[PBE+D3(BJ)] PtSe8Ta2Zr (C2, monoclinic): mean atomic volume = 21.8 Å3/atom
[LDA] α-germanium selenide (Pnma, orthorhombic): mean atomic volume = 21.4 Å3/atom [measured: volume = 22.91 Å³/atom (diffraction)]